We ran r²SCAN+rVV10 on Ba3LaScS6 (No. 167) (remark: without LO-TO splitting) and found that its highest-frequency Γ mode without LO–TO splitting is 310 cm⁻¹.

When Sr6CaSn(BO3)6 (No. 148) is calculated with r2SCAN (remark: without LO-TO splitting), the highest-frequency Γ mode without LO–TO splitting is 1347 cm⁻¹.

When Pr3Si2S8Cl (No. 15) is calculated with r2SCAN (remark: has imaginary modes; without LO-TO splitting), the highest-frequency Γ mode without LO–TO splitting is 570 cm⁻¹.

When BaTaAsO6 (No. 149) is calculated with r2SCAN (remark: without LO-TO splitting), the highest-frequency Γ mode without LO–TO splitting is 767 cm⁻¹.

When cubic Co3Se4 is calculated with r2SCAN (remark: without LO-TO splitting), the highest-frequency Γ mode without LO–TO splitting is 293 cm⁻¹.

We ran r²SCAN+rVV10 on Ga7AlSb8 (F-43m) (remark: without LO-TO splitting) and found that its highest-frequency Γ mode without LO–TO splitting is 322 cm⁻¹.

We ran r²SCAN+U on SrCr(AsO4)2 (No. 12) (remark: has imaginary modes; without LO-TO splitting) and found that its highest-frequency Γ mode without LO–TO splitting is 919 cm⁻¹.

We ran r²SCAN+rVV10 on Sb2AsS2 (No. 12) (remark: without LO-TO splitting) and found that its highest-frequency Γ mode without LO–TO splitting is 327 cm⁻¹.

We ran r²SCAN+U on BaDyFe2O5 (No. 51) (remark: without LO-TO splitting) and found that its highest-frequency Γ mode without LO–TO splitting is 636 cm⁻¹.

When BiGaO2S (No. 99) is calculated with r2SCAN (remark: without LO-TO splitting), the highest-frequency Γ mode without LO–TO splitting is 519 cm⁻¹.

We ran r2SCAN on brannerite-type ZnV2O6 (remark: without LO-TO splitting) and found that its highest-frequency Γ mode without LO–TO splitting is 950 cm⁻¹. In experiments on ZnV2O6 (C2/m), the highest zone-centre phonon is 914 cm⁻¹ (powder, Raman).

We ran r2SCAN on KGa3 (I-4m2) (remark: without LO-TO splitting) and found that its highest-frequency Γ mode without LO–TO splitting is 284 cm⁻¹.

We ran r2SCAN on ZrNiBi (F-43m) (remark: without LO-TO splitting) and found that its highest-frequency Γ mode without LO–TO splitting is 187 cm⁻¹.

We ran r2SCAN on LaRhSi2 (No. 63) (remark: without LO-TO splitting) and found that its highest-frequency Γ mode without LO–TO splitting is 361 cm⁻¹.

When ordered Mg0.5Hg0.5Se (No. 11) is calculated with r²SCAN+rVV10 (remark: without LO-TO splitting), the highest-frequency Γ mode without LO–TO splitting is 323 cm⁻¹.

We ran r²SCAN+rVV10 on Ba5Sb2OS (P4/mmm) (remark: has imaginary modes; without LO-TO splitting) and found that its highest-frequency Γ mode without LO–TO splitting is 261 cm⁻¹.

We ran PBEsol+U on ZrNb3(PO4)6 (R3) (remark: has imaginary modes; without LO-TO splitting) and found that its highest-frequency Γ mode without LO–TO splitting is 1228 cm⁻¹.

We ran r2SCAN on SrLaAl3O7 (No. 35) (remark: without LO-TO splitting) and found that its highest-frequency Γ mode without LO–TO splitting is 937 cm⁻¹.

We ran r²SCAN+rVV10 on BaAu2SnSe3S (No. 1) (remark: without LO-TO splitting) and found that its highest-frequency Γ mode without LO–TO splitting is 322 cm⁻¹.

We ran r²SCAN+U on Ca4MnFe3O10 (P21/c) (remark: without LO-TO splitting) and found that its highest-frequency Γ mode without LO–TO splitting is 734 cm⁻¹.

When BaMgGe (P4/nmm) is calculated with r2SCAN (remark: without LO-TO splitting), the highest-frequency Γ mode without LO–TO splitting is 261 cm⁻¹.

We ran r²SCAN+U on FeSO3 (No. 148) (remark: without LO-TO splitting) and found that its highest-frequency Γ mode without LO–TO splitting is 981 cm⁻¹.

When Cu2InO4 (No. 88) is calculated with r2SCAN (remark: without LO-TO splitting), the highest-frequency Γ mode without LO–TO splitting is 671 cm⁻¹.

We ran r2SCAN on CaGeS2 (Pmc21) (remark: without LO-TO splitting) and found that its highest-frequency Γ mode without LO–TO splitting is 369 cm⁻¹.